{"compound": "Zn2TiSnO6", "space_group": "R3", "system": "on the lattice of Zn2TiGeO6", "method": "PBEsol", "remark": "without LO-TO splitting", "highest optical phonon frequency at Γ [cm⁻¹]": 796}
{"compound": "RbHgInBr6", "space_group": "P312", "method": "PBEsol", "formation enthalpy [eV atom⁻¹]": -1.06}
{"compound": "Ba2N2Te", "space_group": "C2/m", "method": "r²SCAN+D3(BJ)-ATM", "formation enthalpy [eV atom⁻¹]": -1.19}
{"compound": "Ti2Se", "space_group": "P4/nmm", "system": "keeping the Zr2Se lattice", "method": "WC", "near-Fermi-level density of states (DOS, window half-width ≈ 0.2 eV) [states/eV per atom]": 0.656}
{"compound": "F", "space_group": "C2/m", "method": "LDA", "calculated VBM–CBM gap [eV]": 2.42}
{"compound": "La3PS2", "space_group": "Immm", "method": "PBEsol", "near-Fermi-level density of states (DOS, window half-width ≈ 0.2 eV) [states/eV per atom]": 0.431, "shear modulus (VRH average) [GPa]": 46.36, "Young's modulus (Voigt–Reuss–Hill average) [GPa]": 117.8, "ν_VRH": 0.271, "polycrystalline P-wave velocity [km/s]": 5.126, "S-wave velocity of the polycrystalline material [km/s]": 2.873}
{"compound": "InGa2AlSb4", "space_group": "I-4", "method": "PBEsol", "cell volume per atom [Å3/atom]": 30.1}
{"compound": "HP3-SiS2", "system": "under uniaxial strain of +2.25% in the [110] direction, other dimensions fixed", "method": "r2SCAN", "strain-induced change in total energy [meV per atom]": 1.415, "tension-positive uniaxial stress [GPa]": 0.996}
{"compound": "PdAgCu", "space_group": "P3m1", "method": "HSEsol+SOC", "calculated VBM–CBM gap [eV]": 0.00}
{"compound": "Rb2AuBr", "space_group": "R-3m", "method": "TPSS", "electron band mass [m_e]": 0.44}
{"compound": "ordered SrSe0.8Te0.2", "space_group": "Immm", "system": "uniaxially strained by +1.2% along [001]", "method": "r2SCAN", "remark": "without LO-TO splitting", "highest optical phonon frequency at Γ [cm⁻¹]": 175}
{"compound": "CuGeAsTe", "space_group": "R3m", "method": "HSE06", "softest optical mode frequency at q = 0 (negative if unstable) [cm⁻¹]": 48.12}
{"compound": "Sr4CoAu", "space_group": "P4/mmm", "method": "HSE06", "cell volume per atom [Å3/atom]": 39.8}
{"compound": "WMoPt4", "space_group": "P4/mmm", "method": "SevenNet-l3i5 (machine-learned potential)", "C44 [GPa]": 72.37, "ν_VRH": 0.402, "polycrystalline P-wave velocity [km/s]": 4.212, "S-wave velocity of the polycrystalline material [km/s]": 1.702, "Debye temperature from elastic wave velocities [K]": 229.1}
{"compound": "Ra3Sr3S2O4", "space_group": "P-1", "method": "PBEsol", "formation enthalpy [eV atom⁻¹]": -2.29}
{"compound": "NiZn2Al6", "space_group": "P-62m", "method": "HISS", "near-Fermi-level density of states (DOS, window half-width ≈ 0.2 eV) [states/eV per atom]": 0.232}
{"compound": "Ni5AgSn2", "space_group": "Amm2", "method": "PBEsol", "softest optical mode frequency at q = 0 (negative if unstable) [cm⁻¹]": 68.40, "electron-phonon coupling strength λ": 0.178, "electron MFP at room temperature [nm]": 10.51}
{"compound": "ScZrRuCo", "space_group": "P4mm", "method": "HSE06", "formation enthalpy [eV atom⁻¹]": -0.52}
{"compound": "CaTlSbBr6", "space_group": "P312", "method": "PBEsol", "C33 [GPa]": 13.72, "C44 [GPa]": 6.78, "maximum phonon frequency at Γ (simulation cell) [cm⁻¹]": 203.9, "ν_VRH": 0.346, "polycrystalline P-wave velocity [km/s]": 2.231, "S-wave velocity of the polycrystalline material [km/s]": 1.081}
{"compound": "Al8P4As3Sb", "space_group": "P3m1", "system": "uniaxially strained by -0.75% along [11-20]", "method": "r²SCANh", "calculated smallest direct gap [eV]": 1.391}
{"compound": "MgY3C", "space_group": "Pm-3m", "method": "PBEsol", "shear modulus (VRH average) [GPa]": 35.01, "Young's modulus (Voigt–Reuss–Hill average) [GPa]": 89.86, "C11 [GPa]": 103.1, "C12 [GPa]": 52.09, "C44 [GPa]": 43.29, "Drude plasma energy ħω_p averaged over directions [eV]": 2.324}
{"compound": "Zn3WN4", "space_group": "I-42m", "method": "PBEsol on HSE06 bands + spin-orbit coupling", "electron mobility (directional average, 300 K) [cm² V⁻¹ s⁻¹]": 67.87, "μ_n (⊥ c, T = 300 K) [cm² V⁻¹ s⁻¹]": 94.44, "electron mobility μ_e in the c direction at room temperature [cm² V⁻¹ s⁻¹]": 14.74, "electron mobility (strain-plane average, 300 K) [cm² V⁻¹ s⁻¹]": 54.59, "out-of-plane electron mobility at room temperature under in-plane strain [cm² V⁻¹ s⁻¹]": 94.44, "μ_p at room temperature (isotropic average) [cm² V⁻¹ s⁻¹]": 27.17}
{"compound": "La2SnTe", "space_group": "R-3m", "method": "PBEsol", "C13 [GPa]": 43.09, "C33 [GPa]": 71.90, "C44 [GPa]": 45.89, "ν_VRH": 0.295, "polycrystalline P-wave velocity [km/s]": 3.649, "S-wave velocity of the polycrystalline material [km/s]": 1.966}
{"compound": "BaSrCa2P2O", "space_group": "I4mm", "system": "under uniaxial strain of +1% in the [001] direction, other dimensions fixed", "method": "HSE06", "softest optical mode frequency at q = 0 (negative if unstable) [cm⁻¹]": 81.73}
{"compound": "wurtzite InP", "space_group": "P63mc", "system": "+1% uniaxial strain along [1-100]", "method": "r2SCAN", "calculated smallest direct gap [eV]": 1.055, "observed": "InP (P63mc): band gap 1.42 eV (nanostructure, 300 K, photoluminescence)"}
{"compound": "CsRb3TeHI", "space_group": "Imm2", "method": "DD-PBE0", "calculated VBM–CBM gap [eV]": 3.89}
{"compound": "AlZr3Ti2", "space_group": "P4/mmm", "method": "r²SCAN+SOC", "cell volume per atom [Å3/atom]": 20.1}
{"compound": "Si2Ge3C", "space_group": "Imm2", "system": "[010]–[100] shear strain: +0.75%", "method": "PBEsol+SOC", "near-Fermi-level density of states (DOS, window half-width ≈ 0.2 eV) [states/eV per atom]": 0.044}
{"compound": "TiHfMoC3", "space_group": "Imm2", "method": "PBEsol", "near-Fermi-level density of states (DOS, window half-width ≈ 0.2 eV) [states/eV per atom]": 0.325, "shear modulus (VRH average) [GPa]": 204.6, "Young's modulus (Voigt–Reuss–Hill average) [GPa]": 497.4, "Drude plasma energy ħω_p averaged over directions [eV]": 5.066, "ρ_0λ averaged over transport directions [10⁻¹⁶ Ω m²]": 11.27, "ν_VRH": 0.215}
{"compound": "BiTeBr", "space_group": "P2_1/m", "method": "r²SCAN+D3(BJ)", "softest optical mode frequency at q = 0 (negative if unstable) [cm⁻¹]": 29.40}
{"compound": "Hf4GeSi", "space_group": "I422", "method": "r2SCAN", "cell length a [Å]": 6.576, "unit-cell parameter c [Å]": 5.234, "ρ_calc [g cm⁻³]": 11.95, "average distance from each atom to its closest neighbor [Å]": 2.744, "Hf–neighbour distance averaged over the 15 closest atoms [Å]": 3.185}
{"compound": "LiSc2TaO6", "space_group": "R3", "system": "biaxially strained by +1.5% in the (0001) plane", "method": "MACE-MPA-0 (machine-learned potential)", "cell volume per atom [Å3/atom]": 12.2}